Within PBE, zinc-blende gallium nitride (space group No. 216) is found to have a longitudinal wave speed c_L in a polycrystal of 7.217 km/s, a transverse acoustic velocity v_T in polycrystalline form of 4.170 km/s and a θ_D from the mean sound velocity of 605.9 K. In the lab, GaN (P63mc) shows a longitudinal speed of sound of 7.8 km/s (from the single-crystal elastic constants), a transverse speed of sound of 4.444 km/s (single crystal, average of measured single-crystal elastic constants) and a Debye temperature of 600 K (298 K).

a Sc₂InN₃(001) slab (space group No. 71) (thickness t = 9.6 Å) was studied in PBEsol, where its VBM depth below vacuum equals 3.79 eV.

A neutral Ga self-interstitial in InGa₄AlN₆ (space group No. 156) (36-atom host supercell) was studied in PBE+D3, where its computed widest DOS gap near the Fermi level E_F equals 0.789 eV and its computed energy gap between occupied and unoccupied states equals 0.080 eV.

A neutral Al-on-P antisite in AlPS4 (space group I-4) (30-atom cell) was studied in LDA, where its net magnetic moment of the simulation cell (spin only) equals 1.997 μ_B and its highest spin magnetic moment among all atomic sites equals 0.212 μ_B.

Within PBE, the (311) surface of NiAs2 (space group Fm-3m) (8.8 Å film) is found to have a surface energy γ of 0.79 J m-2.

an In₂Ga₂AlP₅(010) slab (space group No. 44) (thickness t = 6.0 Å) was studied in PBEsol, where its VBM depth below vacuum equals 5.20 eV.

a Pb₂SSe(010) slab (space group No. 12) (thickness t = 6.3 Å) was studied in LDA, where its surface energy γ equals 0.70 J m-2.

In2AsN (space group P4/mmm) was studied in PBE (remark: doubtful: it includes the strain energy of another functional's geometry), where its enthalpy of mixing ΔH_mix from the Fm-3m end members InN and InAs equals 407.9 meV atom⁻¹.

Ca₃Ag₃AsP₂ (space group No. 189) was studied in PET-MAD-S 1.6 (machine-learned potential), where its bulk modulus B equals 69 GPa.

Mg₃ZnO₄ (space group No. 221) was studied in PBE, where its unit-cell parameter a equals 4.273 angstrom.

Within AM05, a neutral Si monovacancy (site 1 of 3) in HfTiZr₂Si₄O₁₆ (space group No. 5) (24-site supercell, all Δμ = 0 relative to the elemental phases) (remark: doubtful: it includes the strain energy of another functional's geometry) is found to have a defect formation energy of 13.44 eV.

titanium dioxide (TiO₂) (space group No. 62) was studied in PBE, where its average volume per atom equals 17.1 A^3/atom. Experimentally, TiO2 (P42/mnm) has a volume of 10.41 Å³/atom (diffraction).

a KO₃Cl phase II(11-20) slab (thickness t = 5.7 Å) was studied in PBEsol, where its surface energy γ equals 0.12 J m-2.

a CdZnSeTe(11-20) slab (space group No. 160) (thickness t = 8.6 Å) was studied in rev-vdW-DF2+U, where its electron affinity equals 4.16 eV.

A (100) film of indium antimonide (InSb) (about 12 Å thick, with nitrogen in place of the outermost antimony) was studied in RPBE, where its DOS within ~0.2 eV of E_F equals 0.385 states/eV per atom.

Within PBE+D3(BJ), Ga₂SeS (space group No. 164) is found to have a unit-cell parameter a of 3.681 angstrom, a unit cell dimension c of 15.66 angstrom, a calculated density of 4.527 g/cc, a mean distance to the closest neighbouring atom of 2.408 angstrom and an average spacing between adjacent layers of 7.831 angstrom.

Within PBE, a substitutional Ru impurity at the Ir site in Lu₂IrAgBi₂ (space group No. 160) (1 in every 4 substituted) is found to have a DOS within ~0.4 eV of E_F of 0.222 states/eV per atom.

Within r²SCAN+D3(BJ), skippenite (Bi2Se2Te) (space group R-3m) is found to have an average volume per atom of 30.8 A^3/atom. As measured, it has a volume of 29.43 Å³/atom (diffraction).

Within PBE, the (010) surface of Ca2AgZn (space group Amm2) (4.0 Å film) is found to have a work function Φ of 1.88 eV.

Within HSE06@PBE, the (100) facet of zirconium germanate (ZrGeO₄) (space group No. 119) (thickness t = 7.7 Å) is found to have a computed bandgap of 4.34 eV.

a NiAg(11-20) slab (space group No. 187) (thickness t = 6.8 Å) was studied in EAM (force field), where its surface energy γ equals 1.20 J m-2.

VSeTe (space group P-3m1) was studied in PBE+D3(BJ), where its net spin moment equals 0.30 μB per atom.

A neutral Sc vacancy in Mg2Sc (space group P63/mmc) (24-atom cell) was studied in LAK, where its DOS within ~0.4 eV of E_F equals 0.910 states/eV per atom.

The (110) surface of ZrCoBi (space group F-43m) (4.4 Å film) was studied in SCAN, where its electron affinity equals 3.71 eV.